DFT results

Crystal; Symmetry; Case; Method; Remark; Result; experiment
Ta2AgF12; P-1; -; HSE06+D3(BJ); -; mean density of states in a window of roughly ±0.4 eV centred on EF 0.188 states/eV per atom; -
ordered SrMg0.25Zn0.75; Pmm2; Hf_{Sr} (next to 2 Mg and 5 Zn), sublattice concentration 1/16; GGA-PBEsol; -; substitutional energy 1.3 eV; -
ordered InTe0.5Se0.5; R-3m; neutral Se_{Te}, 28-atom supercell, elemental reference states; GGA-PBEsol; -; formation energy -0.3 eV; -
Ta4V4GaGe3; P2/m; -; r²SCAN; -; "Ga–neighbour distance averaged over the 6 closest atoms 2.540 Å; Ge–neighbour distance averaged over the 6 closest atoms 2.525 Å"; -
(10-11)-oriented Ti2Ni2Zn3 surface; R-3m; thickness t = 10.7 Å; vdW-DF2; doubtful: it includes the strain energy of another functional's geometry; surface energy γ 1.5 J/m2; -
SrPdZnGa; R3m; -; HISS; -; mean density of states in a window of roughly ±0.4 eV centred on EF 0.337 states/eV per atom; -
(110)-oriented Ti6C3O2 surface; C2/m; thickness t = 8.7 Å; MACE-MPA-0 (machine-learned potential); -; surface energy γ 2.6 J/m2; -
CuInSn; P4/nmm; neutral Cu-on-In antisite, 24-atom cell, from the pure elements; GGA-PBEsol; -; formation energy 0.8 eV; -
CrGe (chromium monogermanide); -; (10-10) film, t ≈ 12 Å, outermost Ge atoms replaced with Sn; GGA-PBEsol; -; "mean density of states in a window of roughly ±0.2 eV centred on EF 0.935 states/eV per atom; spin polarization near the Fermi level 3.11 %; largest local magnetic moment (spin contribution) 0.207 μ_B"; -
Y3Sc2InN6; Cmmm; -; HSEsol; -; computed band gap 1.4 eV; -
RbMoPO5Cl; P4/nmm; (100) surface, 12.9 Å film; GGA-PBEsol; -; ionization potential (IP) 5.0 eV; -
(001)-oriented Sc2MnC2 surface; C2/m; thickness t = 10.8 Å; r²SCAN; -; electron work function 3.1 eV; -
RhIr2Te6; C2/m; Bi_{Te} (next to 3 Ir), x_Bi = 2.78%; TASK; -; mean density of states in a window of roughly ±0.4 eV centred on EF 0.246 states/eV per atom; -
TiNi6Zn; P4/mmm; neutral v_{Ti}, 32 atoms per supercell; r2SCAN+rVV10; -; "mean density of states in a window of roughly ±0.4 eV centred on EF 0.705 states/eV per atom; spin polarization near the Fermi level -56.93 %; net spin magnetic moment per cell 8.391 μ_B; largest local magnetic moment (spin contribution) 0.517 μ_B"; -
Sn2Bi3InSe8; C2/m; -; HSE; -; "cell parameter a 13.79 Å; unit-cell parameter b 4.119 Å; lattice parameter c 15.64 Å; ∠(a, c) of the conventional cell 113.5 °"; a = 13.557, b = 4.13, c = 15.252 Å (single crystal, single-crystal X-ray diffraction, on the paper's own axes)
Ti2CrIr2CoGa2; P-4m2; Cu substituting for Cr, 1 in 4; MACE-MPA-0 (machine-learned potential); -; substitutional energy -0.3 eV; -
Sn3Se4; R-3m; sheet, 1-layer-thick film; HSE12s; doubtful; electron work function 5.2 eV; -
(101)-oriented Hf5Ru4Zn surface; P4/mmm; thickness t = 12.6 Å; GGA-PBEsol; doubtful; mean density of states in a window of roughly ±0.2 eV centred on EF 0.587 states/eV per atom; -
AgCd2GaSe4; Cm; neutral v_{Ag}, 32 atoms per supercell; r²SCAN; -; "mean outward displacement of first-shell atoms from the defect site -0.172 Å; greatest distance moved by any host atom 0.273 Å"; -
VIr3; Pm-3m; As substituting for Ir, 4.17% As; r²SCAN; -; "cell parameter a 3.814 Å; mean distance between the dopant and its 12 nearest neighbours 2.737 Å; volumetric strain based on volume per atom 0.326 %"; -
(11-20)-oriented Ru2NiCu5 surface; P3m1; thickness t = 6.4 Å; HISS; -; computed band gap 0.0 eV; -
MnFe6Ge6; P6/mmm; -; r²SCAN; "doubtful; without LO-TO splitting"; highest optical phonon frequency at Γ 334 cm-1; -
MoCoP; Pnma; neutral v_{Mo}, 24 atoms per supercell; r²SCAN; -; mean density of states in a window of roughly ±0.4 eV centred on EF 0.675 states/eV per atom; -
CaVAs2O8; C2/m; -; EV93; -; net magnetization 0.1 μB/atom; -
MnSbSe2Br; Pnma; (010) surface, 7.9 Å film; r2SCAN+rVV10; not the ground state; largest local magnetic moment (spin contribution) 4.512 μ_B; -
TiNbGaC; P63mc; neutral Ga_{i}, 32-atom supercell, elemental reference states; GGA-PBEsol; -; formation energy 1.3 eV; -
(11-20)-oriented ordered K1.5Na1.5Bi surface; P3m1; thickness t = 8.4 Å; HSE; -; computed band gap 0.3 eV; -
(100)-oriented NbAu surface; Cmme; thickness t = 5.4 Å; HSE; -; electron work function 4.2 eV; -
Pd2AgAuZn; Cmcm; -; HSE; -; "mean density of states in a window of roughly ±0.4 eV centred on EF 0.208 states/eV per atom; Hill shear modulus 44.92 GPa; Young's modulus (Voigt–Reuss–Hill average) 121.2 GPa; Γ-point frequency of the computational cell's topmost phonon branch 215.8 cm-1; Poisson's ratio (Hill) 0.348; polycrystalline longitudinal elastic wave velocity vl 3.955 km s⁻¹"; -
SrAu2ZnGa; I-4m2; -; GGA-PBEsol; -; mean density of states in a window of roughly ±0.4 eV centred on EF 0.460 states/eV per atom; -
(100)-oriented TeSe surface; P212121; thickness t = 9.5 Å; HSE; -; electron affinity 4.6 eV; -
(100)-oriented YbRu2Si2 surface; I4/mmm; thickness t = 6.2 Å; GGA-PBEsol; doubtful; mean density of states in a window of roughly ±0.2 eV centred on EF 2.212 states/eV per atom; -